First-principles data

cadmium polonide (space group F4̄3m, cubic) by optB88-vdW (remark: without LO-TO splitting) => highest-frequency Γ mode without LO–TO splitting 115 cm⁻¹
Ca₂CdO₂I₂ (space group C2/m, monoclinic) by PBEsol (remark: without LO-TO splitting) => highest-frequency Γ mode without LO–TO splitting 510 cm⁻¹
PbSrSTe (space group R3m) by PET-MAD-S 1.6+D3(BJ) (machine-learned potential) (remark: without LO-TO splitting) => highest-frequency Γ mode without LO–TO splitting 188 cm⁻¹
rutile magnesium fluoride, biaxially strained by -2% in the (001) plane by CHGNet 0.3.0 (machine-learned potential) (remark: without LO-TO splitting) => highest-frequency Γ mode without LO–TO splitting 465 cm⁻¹; vs experiment: unstrained MgF2 (rutile, P42/mnm): highest zone-centre phonon = 511.2 cm⁻¹ (single crystal, 300 K, Raman spectroscopy)
Lu₃Ga₂Al₂N₇ (space group R3m, rhombohedral) by PET-OMat-S (machine-learned potential) (remark: without LO-TO splitting) => highest-frequency Γ mode without LO–TO splitting 667 cm⁻¹
BaTa₂As₂O₁₁ (space group R3̄m, rhombohedral) by PBEsol (remark: without LO-TO splitting) => highest-frequency Γ mode without LO–TO splitting 1049 cm⁻¹
Au₄CuIn (space group F4̄3m, cubic) by PBEsol (remark: without LO-TO splitting) => highest-frequency Γ mode without LO–TO splitting 243 cm⁻¹
ScSeCl (space group Pmmn, orthorhombic) by optPBE-vdW (remark: without LO-TO splitting) => highest-frequency Γ mode without LO–TO splitting 309 cm⁻¹
Mn₅Fe₂Ni₇ (space group P4/mmm, tetragonal) by r2SCAN (remark: without LO-TO splitting) => highest-frequency Γ mode without LO–TO splitting 266 cm⁻¹
TiCo₂B₄ (space group Immm, orthorhombic) by PET-OMat-S (machine-learned potential) (remark: without LO-TO splitting) => highest-frequency Γ mode without LO–TO splitting 793 cm⁻¹
TiAlBr₆ (space group R3̄, rhombohedral) by PBEsol (remark: without LO-TO splitting) => highest-frequency Γ mode without LO–TO splitting 284 cm⁻¹
Au₂InBi₃ (space group P4/mmm, tetragonal) by PET-OMAD-S (machine-learned potential) (remark: without LO-TO splitting) => highest-frequency Γ mode without LO–TO splitting 95 cm⁻¹
Mg₅Ag₆In (space group Immm, orthorhombic) by PBEsol (remark: without LO-TO splitting) => highest-frequency Γ mode without LO–TO splitting 257 cm⁻¹
double perovskite Sr₂CoNbO₆ (space group Fm3̄m, cubic) by LDA (remark: without LO-TO splitting) => highest-frequency Γ mode without LO–TO splitting 856 cm⁻¹
IrRu₈ (space group I4/mmm, tetragonal) by SevenNet-l3i5 (machine-learned potential) (remark: without LO-TO splitting) => highest-frequency Γ mode without LO–TO splitting 221 cm⁻¹
TiFeGa (space group I4mm) by PET-OMat-S (machine-learned potential) (remark: without LO-TO splitting) => highest-frequency Γ mode without LO–TO splitting 297 cm⁻¹
Ca2Mg5Si3 (space group P4mm) by PET-MAD-S 1.6 (machine-learned potential) (remark: without LO-TO splitting) => highest-frequency Γ mode without LO–TO splitting 408 cm⁻¹
Ca₄S₃ (space group R3̄m, rhombohedral) by PET-OMat-S (machine-learned potential) (remark: without LO-TO splitting) => highest-frequency Γ mode without LO–TO splitting 277 cm⁻¹
RbKAgSb (space group P6̄m2, hexagonal) by SevenNet-l3i5 (machine-learned potential) (remark: without LO-TO splitting) => highest-frequency Γ mode without LO–TO splitting 128 cm⁻¹
IrNi₆Ag (space group P4/mmm, tetragonal) by SevenNet-0 (machine-learned potential) (remark: without LO-TO splitting) => highest-frequency Γ mode without LO–TO splitting 253 cm⁻¹
MgTi3Ni4 (space group R-3m) by SevenNet-0 (machine-learned potential) (remark: without LO-TO splitting) => highest-frequency Γ mode without LO–TO splitting 276 cm⁻¹
Mg₂Zn₃O₅ (space group Imm2, orthorhombic) by rigid-ion Morse (force field) (remark: without LO-TO splitting) => highest-frequency Γ mode without LO–TO splitting 670 cm⁻¹
PbNb₆O₁₆ (space group Amm2, orthorhombic) by PBEsol (remark: without LO-TO splitting) => highest-frequency Γ mode without LO–TO splitting 855 cm⁻¹
BaCaTa2O6 (space group P4/mmm) by MACE-MPA-0 (machine-learned potential) (remark: without LO-TO splitting) => highest-frequency Γ mode without LO–TO splitting 636 cm⁻¹